MACE-MPA-0 (machine-learned potential) predicts that ε-Ti2N [P42/mnm, tetragonal] (biaxially strained by -1% in the (110) plane) has a cell volume per atom of 12.1 Å3/atom. Experimentally, unstrained Ti2N (P42/mnm) has a volume of 12.37 Å³/atom (diffraction).
optB88-vdW gives rhombohedral Zn3Hg2S2Te3 [R3m, rhombohedral] (remark: doubtful: it includes the strain energy of another functional's geometry) a formation energy of -0.35 eV atom⁻¹.
hybrid DFT (HSE06) predicts that tetragonal Mo2LaSi2C [P4/mmm, tetragonal] (uniaxially strained by +1.6% along [110]) (remark: without LO-TO splitting) has a maximum zone-center phonon frequency (no LO-TO splitting) of 520 cm⁻¹.
hybrid DFT (HSE06) gives orthorhombic Zn4BeS4Se [Imm2, orthorhombic] a theoretical smallest direct gap of 3.348 eV.
PET-OMAD-S (machine-learned potential) gives tetragonal YGa2AlAs4 (yttrium gallium aluminum arsenide) [I-42m, tetragonal] an incompressibility of 60 GPa.
PET-OMAD-S+D3(BJ) (machine-learned potential) predicts that polar orthorhombic HfO2 [Pca21, orthorhombic] (P = 2.5 GPa) has a cell volume per atom of 10.6 Å3/atom. Measurements on HfO2 (P21/c) at ambient pressure find a volume of 11.53 Å³/atom (diffraction).
DFT (r2SCAN) predicts that Hf2TiZr6Ag3 [Cmmm] has an average distance from Ti to its 12 nearest neighbors of 3.102 Å.
PET-MAD-S 1.6 (machine-learned potential) predicts that cubic SnGe5N8 [F-43m, cubic] has a cell volume per atom of 10.4 Å3/atom.
hybrid DFT (HSE06) predicts that rhombohedral InGaP2 (indium gallium phosphide) [R3m, rhombohedral] (lattice fixed to that of InGaAs2) has a theoretical E_gap of 0.90 eV. When unstrained InGaP2 (phase not stated) is measured, the band gap is 1.86 eV (lattice-matched to GaAs; varies with ordering).
DFT (PBEsol) predicts that WC-type MoP (uniaxially strained by +2.4% along [1-100]) has an electronic DOS in a window of about ±0.2 eV centered on the Fermi energy of 0.412 states/eV per atom, an average v_F of 5.964 10⁵ m/s, a strain energy per atom of 6.876 meV atom⁻¹ and a σ_uniaxial (tensile > 0) of 6.629 GPa.
hybrid DFT (HSE06) gives tetragonal intermetallic SrCo2Pb2 [I4/mmm, tetragonal] an electronic DOS in a window of about ±0.2 eV centered on the Fermi energy of 0.244 states/eV per atom, a G_Hill of 36.11 GPa, a VRH-averaged elastic modulus E of 91.89 GPa, a single-crystal elastic constant C11 of 125.9 GPa, a single-crystal elastic constant C12 of 28.62 GPa and a single-crystal elastic constant C13 of 47.79 GPa.
DFT (PBEsol) predicts that monoclinic Ba2Cu2Cd2S5 (barium copper cadmium sulfide) [C2/m, monoclinic] (uniaxially strained by -2% along [001]) (remark: doubtful) has a static relative permittivity of 15.9.
DFT (r2SCAN) gives monoclinic Al4GaInP2As4 [Cm, monoclinic] (biaxially strained by +3% in the (100) plane) a longest In bond length in the first coordination shell of 2.659 Å and an out-of-plane strain normal to (100) of -1.414 %.
DFT (r2SCAN) predicts that hexagonal intermetallic SrPt2Zn3 [P6/mmm, hexagonal] (under +1.12% shear between [11-20] and [1-100]) (remark: without LO-TO splitting) has a maximum zone-center phonon frequency (no LO-TO splitting) of 219 cm⁻¹.
DFT (PBEsol) predicts that GeSi8C [R3m] has an electronic DOS in a window of about ±0.2 eV centered on the Fermi energy of 0.093 states/eV per atom, a G_Hill of 56.62 GPa, a VRH-averaged elastic modulus E of 142.0 GPa, a single-crystal elastic constant C11 of 162.4 GPa, a single-crystal elastic constant C12 of 60.11 GPa and a single-crystal elastic constant C13 of 50.38 GPa.
DFT (PBEsol) gives monoclinic intermetallic Cu3Sn4 [C2/m, monoclinic] an electronic DOS in a window of about ±0.2 eV centered on the Fermi energy of 0.349 states/eV per atom.
DFT (PBEsol) predicts that 21R-SiC [R3m, rhombohedral] (uniaxially strained by +2.4% along [1-100]) has a cell volume per atom of 10.5 Å3/atom. In experiments on unstrained SiC (P3m1), the volume is 10.33 Å³/atom (diffraction).
PET-OMat-S (machine-learned potential) predicts that La2NiZn [Amm2] (-1.5% biaxial strain in the (001) plane) (remark: without LO-TO splitting) has a maximum zone-center phonon frequency (no LO-TO splitting) of 178 cm⁻¹.
HISS gives monoclinic Rb2Li2PtO4 (rubidium lithium platinum oxide) [C2/m, monoclinic] a theoretical smallest direct gap of 3.996 eV.
DFT (LDA) gives monoclinic MgAgGaSe3 (magnesium silver gallium selenide) [Cm, monoclinic] (remark: doubtful: the gap is so narrow that the bands may be crossed or inverted) a theoretical smallest direct gap of 0.185 eV.
DFT (PBEsol) predicts that orthorhombic intermetallic Ta2MnVPt4 [Cmmm, orthorhombic] has an electronic DOS in a window of about ±0.4 eV centered on the Fermi energy of 0.705 states/eV per atom, a spin polarisation near the Fermi level of 2.38 %, a G_Hill of 133.2 GPa, a VRH-averaged elastic modulus E of 341.4 GPa, a maximum zone-centre vibrational frequency of the computational cell of 256.6 cm⁻¹ and a maximum spin magnetic moment on a single atom of 2.706 μB.
DFT (r2SCAN) predicts that tetragonal BeInAlSe4 (beryllium indium aluminum selenide) [I-4, tetragonal] has an electron band mass of 0.23 m₀.
PET-OMat-S (machine-learned potential) predicts that cubic Ni2GeO4 [Fd-3m, cubic] (P = 12 GPa) has a lowest Γ-point phonon frequency excluding acoustic modes (imaginary reported as negative) of 160.4 cm⁻¹.
DFT (r2SCAN) gives orthorhombic SnGe5 (tin germanide) [Imm2, orthorhombic] a cell volume per atom of 24.7 Å3/atom.